Calculated properties

PBEsol predicts that tetragonal RuSi (P4/nmm, No. 129) has a mass density of 8.233 g/cc, a mean distance to the closest neighbouring atom of 2.394 angstrom, a lattice constant a of 3.077 angstrom, a lattice parameter c of 5.503 angstrom and a mean Ru-site bond distance (CN = 6) of 2.504 angstrom. As measured, RuSi (cubic, T^4, P213) has a density of 8.3 g/cm³. MACE-MPA-0 (machine-learned potential) gives monoclinic La3YO8 (Cm, No. 8) (on the lattice of YLu3O8) (remark: without LO-TO splitting) a highest-frequency Γ mode without LO–TO splitting of 1016 cm^-1. PBEsol gives rhombohedral Cd7S5Te2 (R3m, No. 160) (remark: without LO-TO splitting) a highest-frequency Γ mode without LO–TO splitting of 288 cm^-1. r2SCAN gives CoAu2CuSn2 (Immm) (remark: not the ground state) a net spin moment of 0.3 μ_B/atom. PBEsol predicts that BaSeBr (Immm) has a theoretical band gap of 1.5 eV. PBEsol predicts that monoclinic ZrTa2VSi2 (Cm, No. 8) (remark: without LO-TO splitting) has a highest-frequency Γ mode without LO–TO splitting of 440 cm^-1. PBEsol predicts that trigonal AuAl3P4 (P3m1, No. 156) has an elastic stiffness constant C33 of 153.8 GPa, an elastic stiffness constant C44 of 18.81 GPa, a Poisson's ratio from the Hill-averaged bulk and shear moduli of 0.362, a longitudinal sound speed in the polycrystalline material of 5.544 km/s, a polycrystalline transverse sound velocity of 2.575 km/s and a Debye temperature from elastic wave velocities of 315.4 K. PBEsol predicts that cubic AuNiIn (F-43m, No. 216) has a formation energy from the elements of 0.1 eV atom⁻¹. PBEsol gives tetragonal Zr2TiAu (P4/mmm, No. 123) an elastic stiffness constant C13 of 119.8 GPa, an elastic stiffness constant C33 of 151.5 GPa, an elastic stiffness constant C44 of 76.87 GPa, a Poisson's ratio from the Hill-averaged bulk and shear moduli of 0.351, a longitudinal sound speed in the polycrystalline material of 4.439 km/s and a polycrystalline transverse sound velocity of 2.127 km/s. RPA@r²SCAN predicts that TaNbSn (I4mm) has a formation energy from the elements of -0.2 eV atom⁻¹. MACE-MPA-0 (machine-learned potential) predicts that monoclinic SrBaO4 (C2/m, No. 12) has a lowest zone-centre optic mode frequency (negative when imaginary) of 86.57 cm^-1. PET-OMAD-S+D3(BJ) (machine-learned potential) predicts that triclinic Zn2Cd2SeS3 (P1, No. 1) has a bulk modulus B of 66 GPa. LDA gives cubic CaAu5 (F-43m, No. 216) a theoretical band gap of 0.0 eV. Experiment gives it a band gap of 0 eV (AuBe5 type, a metal, no gap). SevenNet-l3i5 (machine-learned potential) predicts that tetragonal KNi2Se2 (I4/mmm, No. 139) (at 8 GPa) has a cell volume per atom of 17 Å3/atom. As measured, KNi2Se2 (I4/mmm) at ambient pressure has a volume of 20.49 Å³/atom (diffraction). PBEsol predicts that hexagonal RbCuS (P63/mmc, No. 194) has a Debye temperature from elastic wave velocities of 294.8 K. PBEsol gives trigonal Ta5ZrCN2 (P3m1, No. 156) a bulk modulus B of 263 GPa.